With GGA-PBE, we obtain for PbSeSn2Te2 (P3m1) (remark: doubtful: it includes the strain energy of another functional's geometry) a formation energy of -0.35 eV per atom.
With GGA-PBEsol, we obtain for AlCu (R-3m) (+1.2% uniaxial strain along [0001]) a mean transverse strain of -0.314 %.
With LDA+SOC, we obtain for a sheet of PdTe2 (+2% biaxial strain in its plane) an ionization energy of 5.39 eV.
Calculations on ordered W0.125Mo0.875N (Cm) with r²SCAN yield a shortest distance from Mo to its first shell of neighbours of 2.114 Å and a longest distance from Mo to its first shell of neighbours of 2.264 Å.
With GGA-PBE, we obtain for Br2CsIPb (Amm2) (+1.5% uniaxial strain along [100]) a hole mass (harmonic mean over directions) of 0.181 m_e.
Calculations on Se10Ta3V (P-4) with GGA-PBEsol yield a density of 6.487 g/cm³, a mean distance to the nearest neighbour of 2.339 Å, a lattice constant a of 8.362 Å, a lattice constant c of 5.065 Å and a mean distance from the Se site to its first shell of neighbours of 2.403 Å.
Calculations on CsCl-type RuTi (+3% uniaxial strain along [001], other dimensions held) with GGA-PBEsol yield a calculated band gap of 0.00 eV. In experiments on unstrained RuTi (B2, Pm-3m), the band gap is 0 eV (a metal, no gap).
Calculations on NiAs-type chromium monoantimonide with r²SCAN yield a density of states within about 0.2 eV of the Fermi level of 0.395 states/eV per atom, a mean Fermi velocity of 5.432 10⁵ m/s, a spin polarisation near the Fermi level of 52.40 % and a largest spin moment on one atom of 3.219 μB. Measurements on it find an ordered moment of 2.7 μB (for Cr, 298 K, neutron diffraction).
Calculations on a two-dimensional crystal of SnS (stannous sulfide) (on the lattice of SnSe) with SCAN yield an ionization energy of 5.05 eV.
With WC, we obtain for monoclinic tungsten diphosphide (-1% biaxial strain in the (001) plane) a density of states within about 0.2 eV of the Fermi level of 0.269 states/eV per atom.
With PET-OMat-S (machine-learned potential), we obtain for Co3PtSi2Ti2 (Pm) a bulk modulus of 159 GPa.
With MACE-MPA-0 (machine-learned potential), we obtain for InTaO4 (indium orthotantalate) (P-4m2) (at 2 GPa) a volume of 11.4 Å³ per atom. When InTaO4 (P2/c) at ambient pressure is measured, the volume is 11.98 Å³/atom (diffraction).
With GGA-PBE, we obtain for Ba3ZrSn2O9 (Cmmm) (-2.25% biaxial strain in the (001) plane, other dimensions held) (remark: doubtful) a hole mass (harmonic mean over directions) of 1.082 m_e and an energy relative to the unstrained cell of 18.07 meV/atom.
Calculations on Pb2S2SeSn (Cm) with AM05 yield a volume of 26.0 Å³ per atom.
With GGA-PBEsol, we obtain for O6Pb2SnZr (P4/mmm) a volume of 13.8 Å³ per atom.
With LAK, we obtain for alpha-dilithium oxide (+1% biaxial strain in the (111) plane) (remark: doubtful; without LO-TO splitting) a highest zone-center phonon of 514 cm⁻¹. Measurements on unstrained Li2O (antifluorite, Fm-3m) find a highest zone-centre phonon of 520 cm⁻¹ (powder, Raman spectroscopy).
Calculations on YInGa2N4 (Cm) with PET-OMat-S (machine-learned potential) yield a volume of 12.3 Å³ per atom.
Calculations on CMo5N7Ti3 (Cm) (+2.4% biaxial strain in the (010) plane) with GGA-PBE yield a lattice constant a of 10.17 Å, a lattice constant b of 5.654 Å, a lattice constant c of 5.753 Å, a density of 7.363 g/cm³, a mean distance to the nearest neighbour of 2.175 Å and a shortest distance from Ti to its first shell of neighbours of 2.143 Å.
Calculations on HfZr2SiSe8 (R3m) (at 4 GPa) with GGA-PBE yield a calculated band gap of 0.00 eV.
With LDA, we obtain for AlBN2 (P-6m2) a calculated band gap of 2.18 eV.
With GGA-PBE, we obtain for ordered Hf0.5Zr0.5O2 (Cmmm) (+0.5% biaxial strain in the (001) plane) a hole mass (harmonic mean over directions) of 2.101 m_e, an energy relative to the unstrained cell of 0.554 meV/atom and a mean in-plane stress, positive in tension of 1.681 GPa.
Calculations on Nb2O10TaV (Pm) (-2% uniaxial strain along [010]) with r²SCAN yield a hole mass (harmonic mean over directions) of 2.671 m_e, an energy relative to the unstrained cell of 4.058 meV/atom and a uniaxial stress, positive in tension of -4.631 GPa.
Calculations on WMoS2Se2 (Cm) (-1% biaxial strain in the (100) plane) with GFN1-xTB (tight binding) yield an energy relative to the unstrained cell of 2.221 meV/atom and a mean in-plane stress, positive in tension of -1.993 GPa.
With r²SCAN, we obtain for Mn2SbNbO7 (Ima2) a magnetic moment of 0.00 μB per atom.